Simulation summary

Ba3Lu2O6 (I4/mmm, No. 139); PET-MAD-S 1.6 (machine-learned potential); mean atomic volume 18 A^3/atom
TiZrSnSe6 (R3, No. 146); r2SCAN+rVV10; mean atomic volume 25 A^3/atom
Ti3Mo2Si3C8 (P3m1, No. 156); PBEsol; mean atomic volume 12 A^3/atom
Mg2Zn3S4Te (R3m, No. 160), -0.75% isotropic strain within the (0001) plane; LDA; mean atomic volume 22 A^3/atom
rhombohedral lanthanum iron oxide (R-3c, No. 167); PET-OMat-S (machine-learned potential); mean atomic volume 13 A^3/atom; vs observed: LaFeO3 (Pnma): volume 12.10 Å³/atom (50 K, diffraction)
Ge3S4Te2 (P3m1, No. 156); rVV10; mean atomic volume 23 A^3/atom
K2TlAsCl6 (R3, No. 146), -0.8% isotropic strain within the (11-20) plane; HSE06; mean atomic volume 32 A^3/atom
TiFe2Cr (P4/mmm, No. 123); WC; mean atomic volume 12 A^3/atom
RuAl2 (Fddd), +1% biaxial strain in the (100) plane; LDA; mean atomic volume 14 A^3/atom
VNi (P4/nmm, No. 129); MS-PBEl; mean atomic volume 12 A^3/atom
TlPF6 (R-3m), +1.6% biaxial strain in the (0001) plane; PET-OMat-S (machine-learned potential); mean atomic volume 16 A^3/atom; vs observed: unstrained TlPF6 (Pa-3): volume 15.64 Å³/atom (diffraction)
BaMgAl3 (I-4m2, No. 119); LAK; mean atomic volume 25 A^3/atom